First-principles data

Calculations on the Ag_Si defect in dizirconium silicide (I4/mcm) (1 in 8) with r²SCAN yield a cell length a of 6.634 Å, a length of lattice vector c of 5.359 Å, an average distance from the dopant site to its 10 nearest neighbors of 2.858 Å and a volume change per atom of 1.313 %.
Calculations on the As_Sb defect in Hf3Zr3AuSb2 (P31m) (1 in 6) with r²SCAN yield a cell length a of 7.703 Å, a length of lattice vector c of 3.778 Å, an average distance from the dopant site to its 9 nearest neighbors of 2.914 Å and a volume change per atom of -1.314 %.
With r²SCAN, we obtain for Ag2GaAlSe4 (I-4) a cell length a of 6.008 Å and a length of lattice vector c of 10.95 Å.
With rVV10, we obtain for the I_Se defect (site 2 of 3) in Ga8Te4Se3S (P1) (1 in 6) a cell length a of 4.036 Å, a lattice parameter b of 6.959 Å, a length of lattice vector c of 17.04 Å, an average distance from the dopant site to its 3 nearest neighbors of 2.875 Å and a volume change per atom of 2.408 %.
In the lab, Nb3Sn (Pm-3n) shows a = 5.28 Å (Cr3Si type (cP8), Nb-rich side) and a density of 8.92 g/cm³ (Cr3Si type, from X-ray cell, X-ray density). Calculations on A15 triniobium tin (Pm-3n) with r²SCAN yield a cell length a of 5.303 Å, a mass density of 8.852 g/cc, an average nearest-neighbor distance of 2.730 Å and an average bond length from Sn to its 12 closest atoms of 2.964 Å.
With HSE, we obtain for As substituting for Ti in ilmenite-type ZnTiO3 (R-3) (1 in 8) a cell length a of 5.073 Å, a length of lattice vector c of 13.94 Å, an average distance from the dopant site to its 6 nearest neighbors of 1.995 Å and a volume change per atom of 0.416 %.
With r²SCAN, we obtain for the Mg_Ti defect in Ti2Pd2InGa (P-6m2) (1 in 12) a cell length a of 4.534 Å, a length of lattice vector c of 5.498 Å, an average distance from the dopant site to its 14 nearest neighbors of 2.965 Å and a volume change per atom of 0.668 %.
When Sb2S3 (Pnma) is measured, a = 11.314, b = 3.837, c = 11.234 Å (X-ray diffraction, on the paper's own axes). Calculations on stibnite antimony sulfide (Pnma) with r2SCAN+D3(BJ) yield a cell length a of 11.46 Å, a lattice parameter b of 3.836 Å and a length of lattice vector c of 11.20 Å.
Calculations on Si substituting for Ga in ScCu9Ga2 (R-3m) (1 in 8) with GGA-PBEsol yield a cell length a of 4.826 Å, a length of lattice vector c of 23.40 Å, an average distance from the dopant site to its 16 nearest neighbors of 2.859 Å and a volume change per atom of -0.244 %.
Calculations on LaRh2PtB (P2/m) with r²SCAN yield a cell length a of 4.254 Å, a lattice parameter b of 4.320 Å and a length of lattice vector c of 4.318 Å.
With r²SCAN, we obtain for ordered Al0.75Ga0.25N (P3m1) a cell length a of 3.125 Å and a length of lattice vector c of 10.07 Å.
Calculations on PtPd9Bi2 (P4/mmm) with r²SCAN yield a cell length a of 4.042 Å and a length of lattice vector c of 12.07 Å.